Simulation summary

When La2Rh2Sb [No. 71] is calculated with PET-OMat-S (machine-learned potential), the E_form is -0.89 eV/atom.
We ran DFT (PBEsol) on Mo7Ir [No. 139] and found that its elastic stiffness c33 is 423.6 GPa, its elastic stiffness c44 is 115.1 GPa, its Poisson's ratio (Voigt–Reuss–Hill average) is 0.325, its polycrystalline P-wave velocity is 6.112 km s⁻¹, its polycrystalline transverse sound velocity is 3.115 km s⁻¹ and its Debye temperature from elastic wave velocities is 419.7 K.
When PtTe [No. 166] (ε_[1-100] = -1.2%, uniaxial) is calculated with rev-vdW-DF2, the theoretical energy gap is 0.00 eV. Measurements on unstrained PtTe (R-3m) find a band gap of 0 eV (a metal, no gap).
We ran DFT (PBEsol) on HgGa4P4Te [No. 160] (-2.4% equibiaxial strain in (0001)) and found that its V/N is 21.7 Å^3/atom.